Calculated properties

formula & symmetry & case & expt. & functional & remark & result \\
\hline
zinc-blende boron phosphide & #216 & - & static permittivity = 11 (zincblende, 300 K) & PBEsol & - & static k value 9.4 \\
monoclinic Cu2GeS3 & Cc & +1% biaxial strain in the (001) plane & - & PBEsol & - & E$_{strain}$ 1.715 meV atom⁻¹; mean in-plane normal stress in the tension-positive convention 1.665 GPa \\
ordered RuGe$_{0.25}$Si$_{0.75}$ & #146 & - & - & revTPSS & - & enthalpy of formation -0.64 eV per atom \\
strontium lead zirconium oxide (Sr$_2$PbZrO$_6$) & #123 & - & - & PBE & doubtful: it includes the strain energy of another functional's geometry & enthalpy of formation -2.47 eV per atom \\
ScCuAsCl & #160 & - & - & LDA & doubtful: it includes the strain energy of another functional's geometry & enthalpy of formation -0.75 eV per atom \\
AsSc$_3$SeTe$_5$ & - & 2D form & - & PBEsol & doubtful & IP 5.06 eV \\
intermetallic Ti$_3$Mo$_3$Co$_7$ & #160 & - & - & LDA & - & enthalpy of formation -0.27 eV per atom \\
intermetallic Fe$_2$Re & #194 & - & - & SevenNet-l3i5 (machine-learned potential) & - & enthalpy of formation -0.10 eV per atom \\
intermetallic Cd$_7$Sn & #123 & - & - & PW91 & doubtful: it includes the strain energy of another functional's geometry & enthalpy of formation 0.04 eV per atom \\
intermetallic CaMn$_2$Pb$_2$ & #139 & magnetic moments reversed on every other (001) plane & - & WC & - & magnetization M 0.00 μB/atom \\
intermetallic PdAl$_2$ & #225 & - & - & PBEsol & - & average DOS within approximately ±0.2 eV of the Fermi level 0.380 states/eV per atom; mean Fermi velocity ⟨v$_F$⟩ 10.70 10⁵ m/s \\
NiPS$_3$ (nickel phosphorus trisulfide) & #12 & shear strain of +6.75% between the [100] and [010] directions & unstrained NiPS3 (monoclinic layered, C2/m): band gap = 1.8 eV (single crystal, spectroscopic ellipsometry) & LDA & doubtful: the gap is so narrow that the bands may be crossed or inverted & computed E$_{gap}$ 0.07 eV \\
ScGa2AlO6 & R3 & +2.4% uniaxial strain along [0001] & - & GLLB-SC & - & computed minimum direct band gap 6.842 eV \\
potassium indium chloride (K$_3$InCl$_6$) & #225 & - & K3InCl6 (P21/c): volume = 27.65 Å³/atom (295 K, diffraction) & PBEsol & - & mean atomic volume 31.4 Å³/atom \\
orthorhombic indium monosulfide & - & starting from orthorhombic Pnnm & - & PBEsol & - & K$_0$ 33 GPa \\
ordered FeS$_{0.5}$Se$_{0.5}$ & #99 & - & - & r2SCAN+rVV10 & doubtful & enthalpy of formation -0.21 eV per atom \\
spinel VMg$_2$O$_4$ & - & spin-unpolarized & - & PBEsol & - & computed E$_{gap}$ 0.00 eV \\
SbTe & P-3m1 & - & - & PBEsol & - & enthalpy of formation -0.10 eV per atom \\
Mg3ZnO4 & P4/mmm & at 10 GPa & - & r2SCAN & - & computed E$_{gap}$ 3.71 eV \\
AlAsO$_4$ (aluminum arsenate) & #82 & - & AlAsO4 (P3121): volume = 13.63 Å³/atom (293 K, diffraction) & MACE-MPA-0+D3(BJ) (machine-learned potential) & - & mean atomic volume 16.6 Å³/atom \\
In$_3$P$_2$As & #156 & under biaxial strain of -0.75% in the (0001) plane & - & SCAN & - & computed E$_{gap}$ 0.56 eV \\
ordered Hf$_{0.25}$Zr$_{0.75}$O$_2$ & #38 & under biaxial strain of -3% in the (001) plane & - & PBE0@PBE & - & computed minimum direct band gap 7.196 eV \\
alpha-platinum dioxide & #164 & biaxially strained by +3.6% in the (0001) plane, cell otherwise fixed & unstrained PtO2 (α, P-3m1): highest zone-centre phonon = 560 cm⁻¹ (Eg, highest of Raman-active modes only, Raman scattering) & PBE+D3(BJ) & without LO-TO splitting & highest optical phonon frequency at Γ 518 cm^-1 \\
anhydrite (calcium sulfate) & #63 & under biaxial strain of -2.4% in the (001) plane & - & PBEsol & - & average electron effective mass 0.53 m0 \\
lead lanthanum tantalum oxide (Pb$_3$LaTa$_3$O$_{12}$) & #160 & uniaxially strained by -1% along [0001] & - & PBEsol & - & mean atomic volume 13.1 Å³/atom \\
hafnium titanium nitride (Hf$_2$TiN$_3$) & #164 & biaxially strained by -4.5% in the (0001) plane, cell otherwise fixed & - & PBEsol & - & average DOS within approximately ±0.2 eV of the Fermi level 0.295 states/eV per atom; E$_{strain}$ 99.35 meV atom⁻¹; mean in-plane normal stress in the tension-positive convention -36.06 GPa \\
SnPtS2Se2 & - & sheet, -1.2% biaxial strain in its plane & - & RPBE & - & average electron effective mass 0.52 m0 \\
ordered Mg$_{0.25}$Hg$_{0.5}$Zn$_{0.25}$O & #47 & under 4 GPa & - & r2SCAN & - & a-axis length 3.270 Å; b 4.583 Å; cell parameter along the c axis 6.524 Å; theoretical density 9.423 g/cc; average nearest-neighbor distance ⟨d$_{NN}$⟩ 2.291 Å; minimum first-shell distance around Mg 2.291 Å \\
ordered In$_{0.5}$Ga$_{0.5}$As$_{0.5}$Sb$_{0.5}$ & #160 & - & - & revPBE & - & enthalpy of formation -0.24 eV per atom \\
YAlO$_3$ (yttrium orthoaluminate) & #155 & under 8 GPa & - & HSE06 & - & computed minimum direct band gap 6.116 eV \\
ordered Ta$_{0.5}$Nb$_{0.5}$Co$_3$ & #123 & uniaxially strained by +4.5% along [001] & - & PBEsol & - & a-axis length 3.538 Å; cell parameter along the c axis 7.493 Å; theoretical density 11.11 g/cc; average nearest-neighbor distance ⟨d$_{NN}$⟩ 2.501 Å; minimum first-shell distance around Nb 2.501 Å; largest Nb–ligand distance in the first coordination shell 2.575 Å \\
lead mercury sulfide (PbHgS$_2$) & #156 & - & - & r2SCAN+rVV10 & - & theoretical density 6.536 g/cc; average nearest-neighbor distance ⟨d$_{NN}$⟩ 2.622 Å; a-axis length 4.187 Å; cell parameter along the c axis 7.895 Å; average distance from the Hg site to its 4 nearest neighbors 2.564 Å \\